| crystal | space group | system | functional | remark | result | expt. |
|---|---|---|---|---|---|---|
| Ga5AlAs4N2 | P3m1 | - | HSE06 | - | density of states within about 0.4 eV of the Fermi level 0.048 states/eV per atom | - |
| MgCdZn2Se3S | Cm | - | PBEsol | - | bulk modulus 59 GPa | - |
| In4Ga3P3As4 | R3m | - | PET-OMat-S (machine-learned potential) | - | volume 26 Å³ per atom | - |
| Zr2Nb2CN | P3m1 | - | BEEF-vdW | - | formation energy -0.8 eV per atom | - |
| Zn2Cl3Br | Pmm2 | - | AFQMC | - | cohesive energy 2.692 eV/atom | - |
| MgAl8 | I4/mmm | - | WC | - | calculated band gap 0.0 eV | - |
| ScGa2AlN4 | P-4m2 | biaxially strained by -2% in the (110) plane | WC | - | calculated smallest direct gap 2.503 eV | - |
| SrCa2SSe2 | Immm | -1.2% biaxial strain in the (001) plane | r²SCAN | - | volume 26 Å³ per atom | - |
| layered LiCoO2 | R-3m | ε_[1-100] = +2.4%, uniaxial | SCAN+rVV10 | - | volume 8 Å³ per atom | unstrained LiCoO2 (R-3m): volume 8.04 Å³/atom (298 K, diffraction) |
| Ta2Ge | I4/mcm | - | PBEsol | - | resistivity times mean free path, ρλ (along c) 11.68 10⁻¹⁶ Ω m² | - |
| Rh2Co4AlGa5 | I4/mmm | - | SevenNet-l3i5 (machine-learned potential) | without LO-TO splitting | highest zone-center phonon 318 cm⁻¹ | - |
| ZrS3 | P21/m | -3.6% biaxial strain in the (001) plane, other dimensions held | PET-OMat-S+D3(BJ) (machine-learned potential) | - | energy relative to the unstrained cell 26.21 meV/atom; mean in-plane stress, positive in tension -6.225 GPa | - |
| K2ZnGeCl6 | R3 | - | PET-OMAD-S (machine-learned potential) | - | formation energy -1.4 eV per atom | - |
| BeZnS2 | P-4m2 | - | SG4 | - | formation energy -0.9 eV per atom | - |
| Mg5SSe4 | Immm | - | r²SCAN | doubtful | electron effective mass 0.31 electron masses | - |
| LaY2InN | P4/mmm | - | HSE06 | doubtful: it includes the strain energy of another functional's geometry | energy of mixing from La3InN and Y3InN in the Pm-3m structure 38.16 meV/atom | - |